Computed values

| formula | symmetry | system | theory | volume [Å³ per atom] | lab value |
|---|---|---|---|---|---|
| rhombohedral ordered CuSn0.5Ge0.5O3 | R3, #146 | - | r²SCAN | 10.3 | - |
| sphalerite-type cadmium telluride | - | - | PET-MAD-S 1.6 (machine-learned potential) | 35.2 | volume = 34.01 Å³/atom (diffraction) |
| trigonal Co2NiGe6 | P-3m1, #164 | at 6 GPa | DFT-LDA | 13.8 | - |
| Ag3Cu3SnSb | Pmm2 | at 4 GPa | GGA-PBE | 16.7 | - |
| rhombohedral NiFe | R-3m, #166 | +0.5% biaxial strain in the (0001) plane | GGA-PBE | 11.4 | unstrained NiFe (P4/mmm): volume = 11.49 Å³/atom (diffraction) |
| Ga5P4As | R3m | - | PET-OMat-S (machine-learned potential) | 21.4 | - |
| gamma-MoC | P-6m2 | at 3 GPa | RPBE | 10.4 | - |
| tetragonal Ti5C2N3 | I4/mmm, #139 | +0.5% biaxial strain in the (110) plane | GFN1-xTB (tight binding) | 9.5 | - |
| Cu6TaNbTe8 | P-42m | - | GGA-PBEsol | 25.1 | - |
| Nb3CB2 | Amm2 | - | r²SCAN | 12.1 | - |
| hexagonal LuFeO3 | P63cm, #185 | -2.4% uniaxial strain along [0001] | CHGNet 0.3.0 (machine-learned potential) | 12.2 | unstrained LuFeO3 (Pnma): volume = 10.94 Å³/atom (diffraction) |
| monoclinic In6N5P | Cm, #8 | - | SevenNet-0 (machine-learned potential) | 17.6 | - |
| tetragonal ReMoO6 | P4/mmm, #123 | -2% uniaxial strain along [100] | GGA-PBEsol | 13.1 | - |
| trigonal GaAl2Sb3 | P3m1, #156 | +2.4% biaxial strain in the (10-10) plane | PBE+SOC | 31.1 | - |
| rhombohedral MgTiNi2Bi2 | R3m, #160 | - | GGA-PBEsol | 18.7 | - |
| HfSiO4 | Cmmm | at 3 GPa | GGA-PBEsol | 10.1 | HfSiO4 (I41/amd) at ambient pressure: volume = 10.73 Å³/atom (diffraction) |